With DFT (PBEsol), we obtain for the (110) facet of calcium iridate in Cmcm, orthorhombic (film thickness 12.1 Å) a calculated band-gap energy of 0.00 eV. When bulk CaIrO3 (post-perovskite, Cmcm) is measured, the band gap is 0.34 eV (resistivity). Calculations on the (100) facet of CV₃ in Pmmn, orthorhombic (film thickness 10.4 Å) with HSE06 hybrid DFT yield a calculated band-gap energy of 0.00 eV. Calculations on SnPb3O8 in Pm with sX-LDA yield a calculated band-gap energy of 0.58 eV. With DFT (PBEsol), we obtain for Co₂IrNi in P6̄m2, hexagonal a calculated band-gap energy of 0.00 eV. With OFR2, we obtain for Mo₂NbTa₈Ti in P1̄, triclinic a calculated band-gap energy of 0.00 eV. With BEEF-vdW, we obtain for ordered Zr₀.₅Ti₁.₅V₃Ir in R3m, rhombohedral a calculated band-gap energy of 0.00 eV. Calculations on the (100) facet of ferrous fluoride in C2/m, monoclinic (film thickness 7.7 Å) with HSE03 (remark: not the ground state; doubtful) yield a calculated band-gap energy of 2.58 eV. With HISS, we obtain for the (001) facet of As₂GeNi₅ in Immm, orthorhombic (film thickness 11.2 Å) a calculated band-gap energy of 0.00 eV. Calculations on a (110) surface slab of In₃PtY₄ (thickness ≈ 10 Å, indices referred to the ordered cell, La substituted for the outermost Y) with HSE06 hybrid DFT yield a calculated band-gap energy of 0.00 eV. With HSE06 hybrid DFT, we obtain for a 2D sheet of ordered MoS₀.₅Te₁.₅ in Pmn2₁, orthorhombic (1 layer thick) a calculated band-gap energy of 1.56 eV. Calculations on the (0001) facet of Mo₂V₂W in R3̄m, rhombohedral (film thickness 17.7 Å) with r2SCAN+SOC yield a calculated band-gap energy of 0.00 eV. Calculations on Ta2CrS5Se in Cm with HISS yield a calculated band-gap energy of 0.00 eV. With DFT (PBEsol), we obtain for the (110) surface of CoAgAl2 in Fm-3m (8.5 Å film) a calculated band-gap energy of 0.00 eV. Calculations on the (112̄0) facet of Pb₂SSe₂Sn in P3̄m1, trigonal (film thickness 4.2 Å) with HISS yield a calculated band-gap energy of 2.04 eV. Calculations on a (001) film of ZrWSi (about 8 Å thick (on the ordered crystal's own axes), with Hf for the outermost Zr) with vdW-DF-cx yield a calculated band-gap energy of 0.00 eV. With r2SCAN meta-GGA, we obtain for the (010) facet of Ag₂SeSiTe₂ in Cmc2₁, orthorhombic (film thickness 7.4 Å) a calculated band-gap energy of 1.33 eV. Calculations on the (101̄0) facet of Cu₂Mg in P6₃/mmc, hexagonal (film thickness 8.5 Å) with DFT (PBEsol) yield a calculated band-gap energy of 0.00 eV. In experiments on bulk Cu2Mg (Fd-3m), the band gap is 0 eV (metallic, no gap). Calculations on La3SmN4 in Pm-3m with HSE06 hybrid DFT (remark: doubtful: the run may have ended in a false, metastable or unconverged electronic or spin state) yield a calculated band-gap energy of 0.00 eV. Calculations on the (100) surface of In4AlPAs4 in I-4m2 (4.2 Å film) with HSE06 hybrid DFT yield a calculated band-gap energy of 2.25 eV. With DFT-LDA, we obtain for Br₃CsK₂ in I4/mmm, tetragonal a calculated band-gap energy of 4.00 eV. With DFT (PBEsol), we obtain for the (010) facet of BiCuMnSe₃ in P2₁/m, monoclinic (film thickness 3.9 Å) (remark: not the ground state) a calculated band-gap energy of 0.26 eV. With HSE06+D3(BJ), we obtain for a 2D sheet of ordered Hf₀.₅Zr₀.₅S₁.₂₅Te₀.₇₅ in Pm, monoclinic (2-layer-thick film) a calculated band-gap energy of 0.00 eV. With HSE06 hybrid DFT, we obtain for the (100) facet of NNiSiSr in P4/nmm, tetragonal (film thickness 3.7 Å) (remark: doubtful) a calculated band-gap energy of 0.37 eV. Calculations on Ca₂N₅W₂ in C2/m, monoclinic with HSE06 hybrid DFT yield a calculated band-gap energy of 0.00 eV.